Experiment gives NaS (P63/mmc) a highest zone-centre phonon of 450 cm⁻¹ (powder, Raman). Calculations on β-NaS with DFT (PBEsol) (remark: without LO-TO splitting) yield an ω_max(Γ) of 442 cm⁻¹.

With DFT (PBEsol), we obtain for ordered Cd0.5Zn0.5S (P3m1) a polycrystalline shear modulus in the Voigt-Reuss-Hill approximation of 23.46 GPa, a Young's modulus (Voigt–Reuss–Hill average) of 63.12 GPa, a c11 of 96.64 GPa, a c12 of 52.36 GPa and a c13 of 47.18 GPa.

As measured, Y (P63/mmc) has a volume of 33.18 Å³/atom (diffraction). With revPBE, we obtain for hcp Y (P63/mmc) a volume per atom of 34 A^3/atom.

Calculations on a sheet of Pt4SeS7 (+1% biaxial strain in its plane) with GFN1-xTB (tight binding) yield an electron effective mass m* of 0.73 m0.

Calculations on a freestanding sheet of WNbS2Te2 with DFT (PBEsol) yield an average nearest-neighbor distance of 2.515 Å, a z_max − z_min of the atomic positions of 3.379 Å, a cell parameter a of 3.410 Å, a lattice parameter b of 5.918 Å and an average distance from the Nb site to its 6 nearest neighbors of 2.608 Å.

Calculations on RbAu3Se2 (P-3m1) ((0001) biaxial strain, ε_∥ = +3.6%, ε_⊥ = 0) with GW (G0W0@PBE) yield a theoretical min. direct gap of 2.538 eV.

With DFT (PBEsol), we obtain for TiSi2 (Fm-3m) (remark: without LO-TO splitting) an ω_max(Γ) of 310 cm⁻¹.

When unstrained Cu2ZnSnSe4 (I-4) is measured, the band gap is 1.05 eV (single crystal, electrolyte electroreflectance). Calculations on stannite Cu2ZnSnSe4 (-0.8% uniaxial strain parallel to [100]) with DFT (PBE) yield a theoretical energy gap of 0.0 eV.

Calculations on InGa4AlSb6 (P3m1) with PET-MAD-S 1.6 (machine-learned potential) yield a lowest zone-center optical phonon frequency (negative if imaginary) of 26.03 cm⁻¹.

Calculations on In2NAs (Pmn21) with DFT (PBE) yield a volume per atom of 22 A^3/atom.

With DFT (PBEsol), we obtain for Li2TaNbO6 (R-3) (+3.38% shear, axes [11-20] and [1-100]) (remark: doubtful: the k-points may have missed a band edge, or a crossing of bands) a theoretical energy gap of 2.7 eV.

Calculations on a sheet of TiPtSe2Te2 (+2% uniaxial strain along a shortest lattice vector) with r2SCAN meta-GGA (remark: doubtful) yield a CBM depth below vacuum of 4.4 eV.

Calculations on ordered Si0.5Ge0.3Sn0.2 (R3m) (external pressure of 0.5 GPa) with GFN1-xTB (tight binding) yield a volume per atom of 24 A^3/atom.

Calculations on a freestanding sheet of VS2 (ε_yy = +3%, other strain components zero, y in-plane and ⊥ shortest lattice vector) with revPBE (remark: doubtful) yield a strain energy E_s of 7.062 meV per atom.

Calculations on PbCd4Se5 (Imm2) ((010) biaxial strain, ε = +1.5%) with DFT (PBE) yield a cell parameter a of 4.492 Å, a lattice parameter b of 22.44 Å, a c-axis length of 6.390 Å, a ρ of 5.423 g/cm^3, an average nearest-neighbor distance of 2.721 Å and a shortest Se–neighbor distance in the first coordination shell of 2.689 Å.

With mBJ, we obtain for AuAlCr4S8 (F-43m) (AFM stacking of FM (001) layers) a magnetization M of 0.0 μB per atom.